GGA-PBEsol run on polar orthorhombic zirconia(100) surface, 5.3 Å thick layer finished: distance between the film's outermost nuclei = 4.504 Å
GGA-PBE run on LaFeSi in P4/nmm, (100) surface, 10.1 Å film (remark: doubtful) finished: work function = 2.76 eV [experiment: LaFeSi (P4/nmm): work function 3.2 eV (powder)]
optB88-vdW run on ordered Ta0.5Nb0.5W2.5Mo0.5 in R3m, neutral vacant W site (Va(W)) (next to 1 Mo, 1 Nb, 3 Ta and 9 W), 32 atoms per supercell, pure elements as reference (remark: doubtful: it includes the strain energy of another functional's geometry) finished: formation energy = 3.37 eV
HSE06@PBE run on ordered W0.5Mo0.5S2 in Pmma finished: theoretical band gap = 1.27 eV [experiment: W0.5Mo0.5S2 (alloy, P63/mmc): band gap 1.4 eV (photoluminescence at ambient conditions)]
GGA-PBE run on MgMnTe2 in P3m1 finished: largest spin moment on one atom = 4.269 μB
PBE+U run on ordered LiZnP0.5As0.5(11-20) surface in R3m, 8.3 Å thick layer finished: ionization potential = 4.24 eV
PBE+D4 run on ordered Al0.75In0.25P in P-43m finished: bulk modulus = 83 GPa
PET-OMat-S (machine-learned potential) run on HfIrSi2(100) surface in Pmn2_1, 8.1 Å thick layer finished: surface energy = 1.41 J/m2
WC run on ordered KCl0.5I0.5(11-20) surface in R-3m, 9.1 Å thick layer finished: surface energy = 0.24 J/m2
r²SCAN+D3(BJ) run on SnSi2(11-20) surface in P3m1, H-passivated thin film, t = 8.2 Å (remark: doubtful: it includes the strain energy of another functional's geometry) finished: surface energy relative to the bulk and H2 molecules = 0.246 J/m²
GGA-PBE run on ordered Hf0.25Ti0.75SO in Cmmm finished: density = 4.719 g/cm³, mean distance to the nearest neighbour = 2.141 Å, lattice constant a = 6.694 Å, lattice constant b = 8.645 Å, lattice constant c = 6.254 Å, mean distance from O to its 3 nearest neighbours = 2.033 Å
optB88-vdW run on rock salt manganese(II) oxide(001) surface in Fm-3m, 4.3 Å thick layer (remark: not the ground state) finished: magnetic moment = 2.46 μB/atom
DFT-LDA run on PtNi3(001) surface in C2/m, 8.5 Å thick layer finished: density of states within about 0.2 eV of the Fermi level = 1.838 states/eV per atom, spin polarisation near the Fermi level = -74.77 %, largest spin moment on one atom = 0.763 μB
GGA-PBE run on MoPt2-type VNi2(001) surface, 3.8 Å thick layer finished: work function = 4.97 eV
HSE06@PBE run on As2Si3O9 in P6_3/m, neutral vacant As site (Va(As)), calculated in a cell of 28 atoms finished: theoretical widest gap near the Fermi level = 4.278 eV, theoretical gap between filled and empty levels = 1.570 eV, net spin moment of the cell = 3 μB, largest spin moment on one atom = 0.545 μB
GGA-PBE run on delafossite PdCoO2(11-20) surface, 4.3 Å thick layer finished: mean distance to the nearest neighbour = 1.881 Å, distance between the film's outermost nuclei = 2.802 Å, shortest distance between two atoms = 1.832 Å
PET-MAD-S 1.6 (machine-learned potential) run on Ga3NAs2(100) surface in Imm2, 3.8 Å thick layer finished: surface energy = 0.45 J/m2
PBE+D3 run on Sn3S2Se4 in R3, atomically thin sheet, 1 monolayer (remark: doubtful) finished: ionization potential = 6.24 eV
GGA-PBE run on Al3Sc4N7 in C2/m finished: theoretical band gap = 0.64 eV
r2SCAN meta-GGA run on In5P2AsSb2 in Cm finished: lattice constant a = 7.601 Å, lattice constant b = 4.388 Å, lattice constant c = 18.15 Å
PW91 run on ordered Sn0.25Ge0.75 in Fmm2, neutral Sn on the Ge site (Sn(Ge)) (next to 2 Ge and 2 Sn), 32-atom cell, Sn-rich growth conditions (remark: doubtful: it includes the strain energy of another functional's geometry) finished: formation energy = 0.56 eV
GGA-PBEsol run on ordered Sb2Se1.5Te1.5, P on the Te site (P(Te)) (site 3 of 3) in a sheet, 1/6 substitution (remark: doubtful) finished: net spin moment of the cell = 0.070 μB, largest spin moment on one atom = 0.006 μB
GGA-PBE run on ordered HgSe0.5S0.5 in P-4m2 finished: bulk modulus = 47 GPa
PET-OMat-S (machine-learned potential) run on ordered Al0.75In0.25N in C2/m finished: formation energy = -0.75 eV/atom
r2SCAN meta-GGA run on NaSn2As2 in C2/m finished: volume = 26.0 Å³/atom [experiment: NaSn2As2 (R-3m): volume 25.55 Å³/atom (diffraction)]
HSE06 hybrid DFT run on In6TeSe2S3 in Cm, atomically thin sheet, 2 monolayers finished: theoretical band gap = 1.80 eV
GGA-PBE run on Ba2PCl(11-20) surface in R-3m, 9.2 Å thick layer finished: theoretical band gap = 1.51 eV
DFT-LDA run on ScCu2InO4(11-20) surface in P-3m1, 6.4 Å thick layer finished: surface energy = 1.11 J/m2
vdW-DF2 run on ordered W0.5Mo0.5N in P6_3/mmc, C on the N site (C(N)), 1/16 substitution finished: density of states within about 0.4 eV of the Fermi level = 0.354 states/eV per atom
GGA-PBEsol run on TiWN in P3m1 finished: density of states within about 0.4 eV of the Fermi level = 0.430 states/eV per atom
r2SCAN meta-GGA run on ordered TiSi0.5Ge0.5(100) surface in Pmn2_1, 7.3 Å thick layer finished: theoretical band gap = 0.00 eV
PBE+D3 run on Hg6S3Se2Te in P3m1, P on the S site (P(S)) (site 3 of 3), 8.33% P-doped (remark: doubtful) finished: net spin moment of the cell = 0.001 μB, largest spin moment on one atom = 0.000 μB